DFT results

## Co2PtNiSi4 (Pm)
PBEsol results
volume: 12 Å³ per atom

## TiO2-B, under uniaxial strain of +0.75% in the [010] direction
PBEsol results
lattice constant a: 12.14 Å
lattice constant b: 3.762 Å
lattice constant c: 6.525 Å
density: 3.722 g/cm³
mean distance to the nearest neighbour: 1.855 Å
shortest distance from Ti to its first shell of neighbours: 1.768 Å
measured: TiO2 (C2/m): a = 12.197, b = 3.754, c = 6.535 Å (on the paper's own axes); unstrained TiO2 (TiO2(B), monoclinic, C2/m): density = 3.73 g/cm³

## HfSn3O8 (P-4m2), pressure: 8 GPa
PBE results
change in volume: -4.811 %

## Ba3Eu2Hg5Sn (P-6m2)
PBE+U results
formation energy: -0.4 eV per atom

## B1 InN
LDA results
remark: doubtful
density of states within about 0.2 eV of the Fermi level: 0.030 states/eV per atom

## In4AlGaSe3S3 (Cm)
LDA results
remark: doubtful
mean electron effective mass: 0.25 electron masses

## tetragonal PbTiO3 (P4mm), +4.5% uniaxial strain along [110], other dimensions held
PBEsol results
remark: without LO-TO splitting
highest zone-center phonon frequency: 664 cm⁻¹
measured: unstrained PbTiO3 (tetragonal, P4mm): highest zone-centre phonon = 794 cm⁻¹ (single crystal, A1(LO3) mode, Raman)

## LiNa2SbI6 (P4/m)
PBE results
formation energy: -0.9 eV per atom

## OsCoSb4 (P2/m), biaxially strained by +2% in the (001) plane, cell otherwise fixed
PBE results
remark: doubtful
density of states within about 0.2 eV of the Fermi level: 0.207 states/eV per atom

## Cd2NF (R-3m), [0001] axis strained by +1.5%, remaining dimensions unchanged
PBEsol results
density of states within about 0.2 eV of the Fermi level: 0.161 states/eV per atom
mean Fermi velocity: 2.294 10⁵ m/s

## BaMgTe2O7 (Ama2)
r2SCAN results
volume: 14 Å³ per atom
measured: volume = 14.04 Å³/atom (296 K, diffraction)

## ZnSc2PbO6 (P-6m2)
r2SCAN results
remark: doubtful: it includes the strain energy of another functional's geometry
formation energy: -2.4 eV per atom

## Ga5AlN6 (P3m1), -2.4% biaxial strain in the (10-10) plane
PBE results
remark: without LO-TO splitting
highest zone-center phonon frequency: 790 cm⁻¹

## Mn6GaSn (P-6m2), FM
MS2 results
net magnetic moment: 1.3 μB per atom

## rock-salt MgO, +2% (001) biaxial strain
r2SCAN results
hole mass (harmonic mean over directions): 0.879 m_e
energy relative to the unstrained cell: 7.244 meV/atom
mean in-plane stress, positive in tension: 6.308 GPa

## CuGaTe2 (P4/mmm)
PET-MAD-S 1.6 (machine-learned potential) results
volume: 23 Å³ per atom